PET-OMat-S (machine-learned potential) predicts that the (0 0 1) surface plane of Co2 Cu1 (P2/m) (6.1 Å thick film) has a γ$_{surf}$ of 1.69 J m⁻².

r²SCAN gives B4 Be5 Mg1 O12 (P2/m) (remark: doubtful: it includes the strain energy of another functional's geometry) a mixing enthalpy with respect to Pnnm Mg$_3$B$_2$O$_6$ and Pnnm Be$_3$B$_2$O$_6$ of 56.62 meV per atom.

AM05 predicts that the (11-20) surface of Li2TaNbO6 (R-3) (10.3 Å film) has an electron affinity χ of 3.83 eV.

PBEsol predicts that the (1 0 1) surface plane of B2 Ir2 Zn1 (I4/mmm) (5.8 Å thick film) has a γ$_{surf}$ of 2.45 J m⁻².

PBEsol predicts that $\mathrm{V_{Zr}}^{×}$ (site 3 of 3) in C1 N2 Zr3 (P$\bar{3}$m1) (supercell size: 36 atoms) has an average outward breathing displacement of the defect's nearest neighbours of 0.105 Å and a largest displacement of a host atom of 0.113 Å.

PBEsol predicts that the (010) surface of MgZn2O3 (Imm2) (14.5 Å film) has an ionisation energy of 6.19 eV.

MACE-MPA-0 (machine-learned potential) gives $\mathrm{V_{As}}^{×}$ (site 2 of 2) in titanium monoarsenide (P6$_3$/mmc) (supercell of 32 atoms, under titanium-rich conditions) an E$_{form}$ of 1.48 eV.

PBEsol predicts that the (1 0 0) surface plane of Ni4 Pt1 (C2/m) (10.8 Å thick film) has a γ$_{surf}$ of 2.31 J m⁻².

PBE predicts that zinc-blende niobium(III) nitride has an atomic volume of 13.5 Å³ per atom. Experiment gives NbN (Fm-3m) a volume of 10.52 Å³/atom (diffraction).

PBE gives Al2 Ge2 La1 (P$\bar{3}$m1) a DOS within ~0.4 eV of E$_F$ of 0.367 states/eV per atom.

MS2 gives a 2D sheet of ordered In$_{0.5}$Ga$_{0.5}$Te an ionisation energy of 5.54 eV.

r²SCAN predicts that a sheet of Bi3Se4 (R-3m) (1 layer) (remark: doubtful: it includes the strain energy of another functional's geometry) has an enthalpy of formation of -0.32 eV per atom.

PBE predicts that $\mathrm{Fe_{Ga}}$ (site 3 of 5) in ordered GaP$_{0.2}$As$_{0.8}$ (R3m) (substituted fraction x = 1/15) (remark: doubtful: the moment doesn't fit the electron count, so bands are partly filled on this k-mesh) has a M$_{tot}$ per cell of 3.938 μB and a maximum site-projected spin moment of 2.894 μB.

r2SCAN+rVV10 gives $\mathrm{V_{W}}^{×}$ in 2H-tungsten(IV) sulfide (P6$_3$/mmc) (supercell size: 24 atoms) an average outward breathing displacement of the defect's nearest neighbours of 0.017 Å and a largest displacement of a host atom of 0.094 Å.

r²SCAN gives $\mathrm{P_{N}}$ (site 1 of 3) in C1 N5 Ti6 (P$\bar{1}$) (substituted fraction x = 1/10) a lattice parameter a of 3.054 Å, a unit cell dimension b of 5.289 Å, a c-axis lattice parameter of 8.074 Å, a mean dopant–neighbour distance over the 6 closest atoms of 2.301 Å and a lattice volume change on a per-atom basis of 4.987 %.

PBEsol predicts that O4 Ti1 V1 (P1) has a DOS within ~0.4 eV of E$_F$ of 0.374 states/eV per atom, an electron spin polarization in an energy window around E$_F$ of 82.09 % and a maximum site-projected spin moment of 0.707 μB.